According to GGA-PBEsol, Mn3Co3GaGe in P4mm has a magnetic moment per atom of 1.18 μB per atom.

At the GGA-PBE level, ZrTiO4 (zirconium titanate) in C2/m, no. 12 ((001) biaxial strain, ε = -1%) (remark: doubtful) shows an orientationally averaged effective hole mass (harmonic average) of 2.093 m0.

Experimentally, Fe2NiSi (inverse Heusler, Hg2CuTi type, F-43m) at ambient pressure has a saturation moment per atom of 1.025 μB (SQUID magnetometry). According to MS2, Fe2NiSi in F-43m (at 5 GPa) has a magnetic moment per atom of 1.25 μB per atom.

At the GGA-PBEsol level, MgCd2ZnO4 in Cm (-0.75% uniaxial strain along [100]) shows a cell volume per atom of 13.9 A^3/atom.

At the GGA-PBEsol level, ErNi4Ag in F-43m, no. 216 ((001) biaxial strain, ε = -0.5%) shows a cell volume per atom of 13.4 A^3/atom.

According to MACE-MPA-0 (machine-learned potential), Mo2RhNiAl4 in R-3m, no. 166 (P = 8 GPa) has a cell volume per atom of 13.3 A^3/atom.

At the GGA-PBE level, ReFeAs in P-62m (at 2.5 GPa) shows a N(E) within ~0.2 eV of E_F of 0.690 states/eV per atom, a spin polarisation in the vicinity of the Fermi level of 25.36 % and a largest on-site spin moment of 0.354 μ_B.

At the LAK level, Cu2PbGeS4 in I-4, no. 82 shows an orientationally averaged effective hole mass (harmonic average) of 0.919 m0.

According to rigid-ion Morse (force field), MgZn3O4 in Cm (+1.8% shear strain between [010] and [100]) has an E(ε) − E(0) of 0.476 meV per atom and a τ of 0.720 GPa.

At the WC level, TiV2 in Fd-3m, no. 227 shows a N(E) within ~0.2 eV of E_F of 2.724 states/eV per atom.

At the HSE06@PBE level, In2Al2P3As in Amm2 (on the lattice of Ga2Al2P3As) shows a calculated bandgap energy of 1.69 eV.

At the r²SCAN level, AlAs (aluminum arsenide) in R-3m, no. 166 (at the lattice parameters of AlSb) shows a N(E) within ~0.2 eV of E_F of 0.522 states/eV per atom and an average Fermi velocity of 11.25 10⁵ m/s.